DFT results

rhombohedral Cl6LaRb3 (space group R-3) was studied in PBEsol, where its bulk modulus equals 14 GPa.
hexagonal In3Ir2Mg3Pd (space group P-62m) was studied in MS-PBEl, where its volume equals 17.7 Å³/atom.
Within PBEsol, cassiterite (tin dioxide) (+3% biaxial strain in the (100) plane) is found to have a volume of 12.4 Å³/atom. In experiments on unstrained SnO2 (P42/mnm), the volume is 11.91 Å³/atom (diffraction).
triclinic ordered Ge0.5SiSn0.5PbC2 (space group P1) (-0.5% uniaxial strain along [001]) was studied in HSE06, where its longest distance from Sn to its first shell of neighbours equals 2.262 Å and its mean transverse strain equals 0.107 %.
Within PET-MAD-S 1.6 (machine-learned potential), trigonal GeSi4Sn (space group P3m1) (-0.8% uniaxial strain along [0001]) is found to have a volume of 22.7 Å³/atom.
LaCoH6 (space group R-3m) was studied in LDA, where its elastic constant C33 equals 125.9 GPa, its elastic constant C44 equals 48.58 GPa, its Poisson's ratio (Hill average) equals 0.232, its longitudinal speed of sound in a polycrystal equals 5.325 km/s, its transverse speed of sound in a polycrystal equals 3.146 km/s and its elastic Debye temperature equals 522.2 K.
Ba3Lu4O9 (space group R3) (+0.75% uniaxial strain along [1-100]) was studied in r2SCAN, where its energy relative to the unstrained cell equals 0.471 meV/atom and its uniaxial stress, positive in tension equals 1.247 GPa.
Within MS0, tetragonal F5FrSr2 (space group I4/mmm) is found to have a calculated smallest direct gap of 6.316 eV.
Within rev-vdW-DF2, TaZnGe2 (space group P4/mmm) is found to have a volume of 16.7 Å³/atom.
SrZnO2 (space group Pnma) (at 12 GPa) was studied in PBEsol (remark: without LO-TO splitting), where its highest zone-center phonon frequency equals 617 cm-1.
Within HSE06, La2Ag3AuSi4 (space group C222) is found to have a volume of 19.6 Å³/atom.
Within PBEsol, monoclinic Al3Mg2O8Sc (space group Cm) (remark: doubtful) is found to have a hole mass (harmonic mean over directions) of 1.650 m_e.
Within rVV10, monoclinic O3PtTe (space group P21/m) is found to have a mean electron effective mass of 0.95 m_e.
Within WC, Ge5Sn3C6 (space group Cm) (remark: doubtful: it includes the strain energy of another functional's geometry) is found to have a formation energy of 0.71 eV/atom.
orthorhombic ordered Ta0.2Nb0.8N (space group Amm2) was studied in HSE06, where its volume equals 10.7 Å³/atom.
Within PBEsol, orthorhombic ordered YSc0.5Ga0.5N2 (space group Pmmm) is found to have a volume of 12.6 Å³/atom.
Within HSE06, Ag2Cu (space group P63/mmc) (on the lattice of Pt2Cu) is found to have a density of states within about 0.2 eV of the Fermi level of 0.214 states/eV per atom.
Within HSE06, MgPb2SnSe4 (space group C2/m) (at 1 GPa) is found to have a lattice constant a of 13.97 Å, a lattice constant b of 4.183 Å, a lattice constant c of 7.290 Å, a density of 6.917 g/cm³, a mean distance to the nearest neighbour of 2.860 Å and a shortest distance from Pb to its first shell of neighbours of 2.956 Å.
BaPt3 (space group R-3m) (-3% uniaxial strain along [11-20]) was studied in PBEsol, where its density of states within about 0.2 eV of the Fermi level equals 0.558 states/eV per atom, its mean Fermi velocity equals 5.370 10⁵ m/s, its energy relative to the unstrained cell equals 16.07 meV/atom and its uniaxial stress, positive in tension equals -7.244 GPa.
Within HSE06, monoclinic Al3AsIn3P5 (space group Cm) (on the lattice of In3Al3P5Sb) is found to have a calculated smallest direct gap of 2.090 eV.
Li2Ca2Br3Cl3 (space group P1) was studied in SevenNet-0 (machine-learned potential), where its energy of mixing from LiCaCl3 and LiCaBr3 in the R3c structure equals 1.917 meV/atom.
rhombohedral HgMnSe2 (space group R3m) was studied in r2SCAN+rVV10 (remark: not the ground state), where its net magnetic moment equals 1.25 μB/atom.
Within PBEsol, Co3PtNi2 (space group P3m1) (remark: without LO-TO splitting) is found to have a highest zone-center phonon frequency of 302 cm-1.
Within HSE06, Nb4AsP3 (space group C2) is found to have a bulk modulus of 202 GPa.
orthorhombic LaP2Ru2 (space group Fmmm) was studied in r2SCAN-L, where its volume equals 17.9 Å³/atom.
orthorhombic Al3PtRhRu (space group Amm2) was studied in r2SCAN, where its density of states within about 0.2 eV of the Fermi level equals 0.204 states/eV per atom.
SrCaO4 (space group C2) (+3% biaxial strain in the (001) plane, other dimensions held) was studied in HSE06, where its calculated band gap equals 5.01 eV.
TiNbWAg (space group Pmmm) was studied in HSE06 (remark: doubtful: it includes the strain energy of another functional's geometry), where its formation energy equals 0.22 eV/atom.
Within r2SCAN, tetragonal AgAlZr2 (space group I4/mmm) is found to have a formation energy of -0.25 eV/atom.
Within r2SCAN, SrCaTi2O6 (space group Imm2) (remark: doubtful: the cell and its end members may not have kept one structure) is found to have an energy of mixing from CaTiO3 and SrTiO3 in the Imma structure of 9.968 meV/atom.
Within r2SCAN, orthorhombic GaTaV (space group Imma) (+1% biaxial strain in the (100) plane, other dimensions held) is found to have a density of states within about 0.2 eV of the Fermi level of 0.689 states/eV per atom, an energy relative to the unstrained cell of 4.263 meV/atom and a mean in-plane stress, positive in tension of 4.402 GPa.
Within BLYP, orthorhombic GaSrZn (space group Imm2) (remark: doubtful: it includes the strain energy of another functional's geometry) is found to have a formation energy of -0.42 eV/atom.